First-principles data

Compound, Space group, Case, Method, Remark, Result, measured
cubic LaAlO3, -, "+3% strain along [111], no Poisson relaxation", GW (G₀W₀@PBE), -, calculated Eg 4.7 eV, "unstrained LaAlO3 (perovskite, R-3c): band gap 5.6 eV"
cubic CdAl2S4, #227, constrained to the ZnAl2S4 lattice, DFT-PBEsol, -, incompressibility 124 GPa, "CdAl2S4 (defect chalcopyrite, I-4): bulk modulus 44.6 GPa (second-order Birch-Murnaghan fit, high-pressure X-ray diffraction)"
orthorhombic ZrGe, #63, -, DFT-PBEsol, doubtful, ⟨vF⟩ 3.949 10⁵ m/s, -
cubic Se, #221, -, revPBE, -, D(E) averaged from about 0.2 eV below to about 0.2 eV above EF 0.477 states/eV per atom; ⟨vF⟩ 16.30 10⁵ m/s, -
AgCuNiAl, F-43m, -, DFT-r2SCAN, -, D(E) averaged from about 0.2 eV below to about 0.2 eV above EF 0.396 states/eV per atom; ⟨vF⟩ 8.548 10⁵ m/s, -
cubic Rh2CdSn, #225, constrained to the Rh2CuSn lattice, DFT-PBEsol, -, average nearest-neighbor distance ⟨dNN⟩ 2.660 Å; ⟨d⟩ from the Cd site to its 8 NNs 2.660 Å, -
monoclinic Zn6GaAl3O12, #8, "+2% biaxial strain parallel to (001), zero out-of-plane strain", DFT-r2SCAN, -, hole conductivity effective mass (directional harmonic mean) 1.302 m0; energy difference ΔE with respect to the unstrained lattice 10.06 meV per atom; avg. in-plane stress (+ = tension) 7.502 GPa, -
tetragonal Ru2PtNi, #123, -, SevenNet-l3i5 (machine-learned potential), -, elastic stiffness constant C44 95.79 GPa; νH 0.364; longitudinal wave speed cL in a polycrystal 4.830 km s⁻¹; polycrystalline shear wave velocity 2.235 km s⁻¹; Debye temperature derived from elastic moduli 313.3 K, -
Ag2ZnSnS4, I-42m, -, DFT-PBE, -, E_f -0.4 eV/atom, -
L12-ordered Cu3Ag, -, (001) plane strained biaxially by +1%, DFT-PBEsol, without LO-TO splitting, highest optical phonon frequency at Γ 233 cm^-1, -
Pt4Zn3Si3, P2/m, -, PET-OMAD-S (machine-learned potential), -, incompressibility 157 GPa, -
tetragonal TaTiN2, #123, -, CHGNet 0.3.0 (machine-learned potential), -, volume per atom 10 A^3/atom, -
orthorhombic Pb2ZrNbO6, #25, -, DFT-r2SCAN, -, Fermi-level density of states 0.254 states/eV per atom, -
rock-salt ZnO, Fm-3m, -, AM05, doubtful: the result may have an error that comes from the set-up or the analysis, elastic stiffness constant C44 57.03 GPa; νH 0.321; longitudinal wave speed cL in a polycrystal 6.026 km s⁻¹; polycrystalline shear wave velocity 3.097 km s⁻¹; Debye temperature derived from elastic moduli 484.8 K, "ZnO (P63mc): longitudinal speed of sound 6.33 km/s, transverse speed of sound 2.72 km/s; ZnO (wurtzite, P63mc): Poisson's ratio 0.35 (Voigt average from measured single-crystal stiffnesses); ZnO (zincite, P63mc): Debye temperature 410 K (polycrystal, 298 K, from elastic constants, 99% dense)"
CoNiBr4, -, two-dimensional crystal, DFT-PBEsol, -, maximum local spin moment 2.427 μB, -
rhombohedral BiSbSe2Te, #160, -, HSEsol, -, calculated lowest direct bandgap 0.638 eV, "BiSbSe2Te (alloy, R-3m): band gap 0.16 eV (300 K, onset of infrared transmittance)"
hexagonal ordered Si0.5Ge0.5, #186, (11-20) plane strained biaxially by -1.5%, PET-OMAD-S (machine-learned potential), without LO-TO splitting, highest optical phonon frequency at Γ 488 cm^-1, "Si0.5Ge0.5 (diamond-type random alloy, Fd-3m): highest zone-centre phonon 490 cm⁻¹ (film, 300 K, Raman scattering)"
HfW2MoN4, P-3m1, +3% biaxial strain in the (10-10) plane, MACE-MPA-0 (machine-learned potential), -, energy difference ΔE with respect to the unstrained lattice 36.05 meV per atom; avg. in-plane stress (+ = tension) 17.74 GPa, -
tetragonal La2MoFePb2, #115, -, DFT-PBEsol, -, net magnetization 0.3 μ_B/atom, -
trigonal ordered Hg0.5Zn0.5Se, #156, -, SevenNet-l3i5 (machine-learned potential), -, elastic stiffness constant C44 14.05 GPa; νH 0.349; longitudinal wave speed cL in a polycrystal 3.245 km s⁻¹; polycrystalline shear wave velocity 1.561 km s⁻¹; Debye temperature derived from elastic moduli 173.9 K, -
orthorhombic ordered In0.5Ga0.5Se, #23, (001) plane strained biaxially by +1.2%, DFT-PBEsol, -, volume per atom 25 A^3/atom, -
hexagonal Ag2In, #194, -, DFT-PBE, -, E_f 0.0 eV/atom, -
BiScSeTe2, -, "two-dimensional crystal, uniaxial Δa/a0 = +1.2%, with a the shortest lattice vector", DFT-PBEsol, -, CBM depth below vacuum 4.7 eV, -
Ag2Cu2Al, R3m, -, DFT-PBEsol, -, calculated Eg 0.0 eV, -
tetragonal InNaO, #123, (001) plane strained biaxially by +2%, LAK, -, D(E) averaged from about 0.2 eV below to about 0.2 eV above EF 0.178 states/eV per atom; ⟨vF⟩ 7.380 10⁵ m/s, -
hexagonal HfN, #194, -, DFT-r2SCAN, -, E_f -2.0 eV/atom, "HfN (B1, Fm-3m): formation enthalpy -88.2 kcal/mol, or -1.91 eV/atom (298 K)"
tetragonal Ge2OS, #115, -, DFT (LDA), -, E_f -0.4 eV/atom, -
cubic ZrVCl6, #225, -, DFT-PBE, not the ground state; doubtful, average electron effective mass 0.73 m0, -
orthorhombic NaAlAsI, #69, (010) plane strained biaxially by -1%, DFT-PBE, -, unit-cell edge length a 6.842 Å; lattice parameter b 11.14 Å; length of lattice vector c 11.60 Å; D_calc 3.784 g/cm^3; average nearest-neighbor distance ⟨dNN⟩ 2.765 Å; min. Na–1NN distance 3.382 Å, -
cristobalite-type BAsO4, I-4, -, optB86b-vdW, -, volume per atom 11 A^3/atom, volume 11.26 Å³/atom (diffraction)
rhombohedral CdSnO3, #155, (11-20) plane strained biaxially by +2%, PBE+D3, -, energy difference ΔE with respect to the unstrained lattice 5.914 meV per atom; avg. in-plane stress (+ = tension) 3.373 GPa, -
MoSe2, -, two-dimensional crystal, HSE06@PBE, -, CBM depth below vacuum 3.3 eV, -